Computed values

DFT-HSE06 run on Tl2GeIBrCl2 (I4mm) finished: calculated minimum vertical gap between the valence and conduction bands = 1.94 eV, calculated band gap including spin-orbit coupling = 1.88 eV, calculated spin-orbit-corrected direct band-gap energy = 1.88 eV
DFT-HSE06 run on H2TeO4 (Pc) finished: calculated minimum vertical gap between the valence and conduction bands = 3.81 eV, calculated band gap including spin-orbit coupling = 3.82 eV, calculated spin-orbit-corrected direct band-gap energy = 3.82 eV
DFT-HSE06 run on RbGdSe2 (R-3m) finished: calculated minimum vertical gap between the valence and conduction bands = 2.85 eV
DFT-HSE06 run on NaBa2CuH6 (Fm-3m) finished: calculated minimum vertical gap between the valence and conduction bands = 1.69 eV, calculated band gap including spin-orbit coupling = 1.69 eV
DFT-HSE06 run on CaW2O6 (C2/m) finished: calculated minimum vertical gap between the valence and conduction bands = 1.81 eV
DFT-HSE06 run on La2SiCl2 (R-3m) finished: calculated minimum vertical gap between the valence and conduction bands = 0.80 eV, calculated band gap including spin-orbit coupling = 0.60 eV
DFT-HSE06 run on SrCe2Se2F4 (I4/mmm) finished: calculated minimum vertical gap between the valence and conduction bands = 2.16 eV
DFT-HSE06 run on Li4PdP2S8 (P-1) finished: calculated minimum vertical gap between the valence and conduction bands = 2.99 eV, calculated band gap including spin-orbit coupling = 2.73 eV
DFT-HSE06 run on Cs3Nd2BiSe6 (C2/m) (remark: 4f levels left out) finished: calculated minimum vertical gap between the valence and conduction bands = 3.22 eV
DFT-HSE06 run on KCo2CrCl8 (R-3) finished: calculated minimum vertical gap between the valence and conduction bands = 3.02 eV
r²SCAN+rVV10 run on KMgIrCl6 (P-31c) finished: calculated minimum vertical gap between the valence and conduction bands = 2.67 eV, calculated band gap including spin-orbit coupling = 2.49 eV
DFT-HSE06 run on C20H30N4O10 (P-1) finished: calculated minimum vertical gap between the valence and conduction bands = 4.56 eV, calculated band gap including spin-orbit coupling = 4.53 eV
DFT-HSE06 run on RbBiS2 (R-3m) finished: calculated minimum vertical gap between the valence and conduction bands = 2.45 eV, calculated band gap including spin-orbit coupling = 1.49 eV, calculated spin-orbit-corrected direct band-gap energy = 1.88 eV [measured: band gap = 1.36 eV (300 K, thermal gap)]
DFT-HSE06 run on Rb3Pb2CoF9 (P-3m1) finished: calculated minimum vertical gap between the valence and conduction bands = 4.86 eV, calculated band gap including spin-orbit coupling = 4.22 eV
DFT-r2SCAN run on Ca2AgRh3O8 (R3m) finished: calculated minimum vertical gap between the valence and conduction bands = 0.30 eV
DFT-HSE06 run on Cu2HgGeTe2Se2 (C2) finished: calculated minimum vertical gap between the valence and conduction bands = 0.43 eV, calculated band gap including spin-orbit coupling = 0.31 eV, calculated spin-orbit-corrected direct band-gap energy = 0.31 eV